Computed values

- IMoS (F4̄3m): r²SCAN net magnetic moment μ 0.00 μ_B/atom
- Li₃NbO₄ (Pmn2₁): r²SCAN (remark: the crystal is unstable) oxidation potential vs. Li metal 3.43 V, reduction limit V_red (vs. Li) 1.32 V, width of the electrochemical stability window vs. Li 2.11 V
- Ba₂Ca₃Gd₂Te₈ (P2), transition: Curie: r2SCAN+rVV10 fit to orders, Monte Carlo Curie temperature from energy mapping 8 K
- 3R-WSe2 (R3m): r2SCAN+rVV10 net magnetic moment μ 0.00 μ_B/atom
- CoF₆Fe (P2₁/c), transition: Néel: r2SCAN linear response Curie-Weiss temperature from linear response -512 K, width of the magnon spectrum calculated by linear response 79 meV, magnon velocity from linear response 24.8 km s⁻¹
- CuF₄Ni (I4₁md): r2SCAN+U net magnetic moment μ 0.00 μ_B/atom
- CuAlS2 (Pmc21): r²SCAN E_f -0.96 eV per atom
- Nd3Au3Sb4 (I-43d): r2SCAN+rVV10 E_f -1.01 eV per atom
- LiMg₂MnTe₄ (I4̄2m): GGA-PBE density 3.96 g/cm^3, formation energy with respect to competing phases 105 meV atom⁻¹, crystal binding energy relative to isolated atoms 2.86 eV per atom, density of states at the Fermi energy 0.65 per eV per atom
- Cu₄DyPb (F4̄3m): r²SCAN volume per atom 16.2 Å³/atom
- CuH₂MnNi₆ (Fm3̄m), double counting: fixed, kelvin: 600: PBEsol+DMFT at 600 K with a fixed double counting, paramagnetic Eg (DMFT, paramagnetic) 0.0 eV, largest long-lived local moment along one axis in paramagnetic DMFT 3.7 μB, largest instantaneous local magnetic moment along one axis from DMFT 3.84 μB
- F₃PbTl (R3c): r2SCAN+rVV10 density 8.14 g/cm^3, formation energy with respect to competing phases 39 meV atom⁻¹, crystal binding energy relative to isolated atoms 3.89 eV per atom
- Be10Al2C5N2 (R3m), pair: C N: PET-MAD, in a cluster expansion on structures that the potential relaxed and DFT didn't (remark: or higher) order–disorder transition temperature from an MLIP-based cluster expansion 4000 K, temperature at which the structure becomes fully disordered in a cluster expansion trained on machine-learning potential energies 4000 K
- Hg₂O (C2/c): r2SCAN+rVV10 net magnetic moment μ 0.00 μ_B/atom
- NaBa2AgH6 (Fm-3m): r²SCAN net magnetic moment μ 0.00 μ_B/atom
- BiCaIO₂ (I4mm): G0W0 with spin-orbit coupling computed energy band gap 3.23 eV
- Ac₆Cl₂₅K₄Y (Pm): HSEsol computed energy band gap 5.13 eV
- Cr₂LiTe₄ (Fd3̄m): GGA-PBE net magnetic moment μ 0.76 μ_B/atom
- CsTaCl6 (R-3): HSE06 computed energy band gap 4.00 eV
- CdCl₃K (Pnma): an optimally tuned hybrid (PBE-based, with a spin-orbit correction) computed smallest vertical gap minus fundamental gap at the optimally tuned hybrid level 0.15 eV
- La₄PtSi₂ (I4̄2d): r²SCAN density 6.73 g/cm^3, formation energy with respect to competing phases 47 meV atom⁻¹, crystal binding energy relative to isolated atoms 5.23 eV per atom, density of states at the Fermi energy 0.80 per eV per atom
- UCo4B4 (P42/nmc): GGA-PBE volume per atom 9.7 Å³/atom [measured: volume 10.16 Å³/atom (diffraction)]
- Ag2Se (P4212): HSE06 computed lowest direct bandgap 1.14 eV [measured: Ag2Se (P212121): band gap 0.2 eV (polycrystal)]
- PdPtS₂ (Pmna): r²SCAN net magnetic moment μ 0.00 μ_B/atom